orthorhombic Zr2SSe3 (#31), ultrathin sheet, layer count 1 | r2SCAN+rVV10 | formation energy: -1.57 eV atom⁻¹
trigonal HgZn3STe3 (#156), neutral point defect Va_Zn (next to 4 Te), relative to the pure elements, supercell of 32 atoms | TM (remark: doubtful: it includes the strain energy of another functional's geometry) | ΔEf: 1.29 eV
orthorhombic SrNiIn4(110) slab (#63), film thickness 12.9 Å | r2SCAN meta-GGA | N(E) within ~0.2 eV of EF: 0.421 states/eV per atom
monoclinic gallium(II) sulfide (GaS) (#12), ultrathin sheet, 3L | r2SCAN+D3(BJ) | calculated energy gap: 2.44 eV; vs experiment: GaS (2H hexagonal, P63/mmc): band gap 2.7 eV (few layers, 5 layers, spectroscopic imaging ellipsometry)
Ge6S3SeTe2 (Pm), neutral Te vacancy (site 2 of 2), 24-atom cell | HSEsol | calculated largest eigenvalue gap in the neighborhood of the Fermi level: 0.496 eV | calculated HOMO-LUMO gap: 0.496 eV
tetragonal La2Pd4Ge3As (#99), neutral point defect Va_Pd (next to 2 As and 2 Ge), cell size N_atoms = 30 | HSE06 hybrid DFT | N(E) within ~0.4 eV of EF: 0.384 states/eV per atom
rhombohedral In7Te10 (#155), point defect Pb_In (site 1 of 3), 1/14 substitution | r2SCAN meta-GGA | lattice parameter a: 15.32 Å | cell parameter along the c axis: 19.30 Å | average nearest-neighbor distance at the 4-coordinate dopant site: 3.033 Å | ΔV_atom/V_atom: 1.120 %
monoclinic Sc4BiAs2 (#11), point defect Sn_Bi, 1/4 substitution | r2SCAN meta-GGA | N(E) within ~0.4 eV of EF: 0.585 states/eV per atom